Computed values

When Hf2Pd3Ag (P4mm) is calculated with r2SCAN, the volume is 17.2 Å³/atom.

We ran r2SCAN on Hf2Ni2Rh4C (I4/mmm) and found that its nearest neighbours (Ni–C) is 1.89 Å, its nearest neighbours (Rh–C) is 2.03 Å and its nearest neighbours (Hf–Rh) is 2.75 Å.

When hexagonal GaNiHf (#189) is calculated with r2SCAN, the energy of formation is -0.67 eV/atom.

When Na3Ca2ReO6 (C2/m) is calculated with r2SCAN, the distance to the next valence band of its spin is 0.00 eV.

When tetragonal Cu$_{2}$HfSc$_{3}$ (#99) is calculated with r2SCAN, the absorption of a small sphere in water (400 to 700 nm) is 22 μm²/μm³ and the absorption of a small sphere in water (700 to 1350 nm) is 6.5 μm²/μm³.

We ran r2SCAN on BaGa2Sn (Pnma) and found that its colour CIELAB (L*) is 80, its colour CIELAB (a*) is 2, its colour CIELAB (b*) is 0.00 and its colour CIELAB (C*) is 2.

When rhombohedral V$_{2}$SrBa$_{2}$O$_{8}$ (#166) is calculated with r2SCAN, the nearest neighbours (V–O) is 1.68 Å, the nearest neighbours (Ba–O) is 2.53 Å and the nearest neighbours (Sr–O) is 2.66 Å.

When tetragonal In$_{2}$BiS$_{4}$ (#126) is calculated with r2SCAN+rVV10, the electron mass (in the ab plane) is 0.67 m_e and the electron mass (along c) is 0.39 m_e.

When trigonal Sr$_{2}$SBr$_{2}$ (#164) is calculated with r2SCAN + spin-orbit coupling, the valence split off energy is 0.21 eV, the valence spin splitting is 0.00 meV, the valence spin splitting coefficient α is 0.00 eV Å, the conduction spin splitting is 0.00 meV and the conduction spin splitting coefficient α is 0.00 eV Å.

We ran r2SCAN on tetragonal AlCuPt$_{2}$ (#123) and found that its nearest neighbours (Pt–Al) is 2.64 Å and its nearest neighbours (Pt–Cu) is 2.64 Å.

We ran r2SCAN+rVV10 on K2NaZn2H5C4O14 (P21/c) and found that its volume is 10.3 Å³/atom. Experimentally, it has a volume of 10.71 Å³/atom (diffraction).

When Al12Si (Im-3) is calculated with r2SCAN, the electrons per atom (filled shells, Al 3p) is 2.0, the band centre from the Fermi level (filled shells, Al 3p) is -4.33 eV, the electrons per atom (filled shells, Si 3p) is 2.6 and the band centre from the Fermi level (filled shells, Si 3p) is -5.21 eV.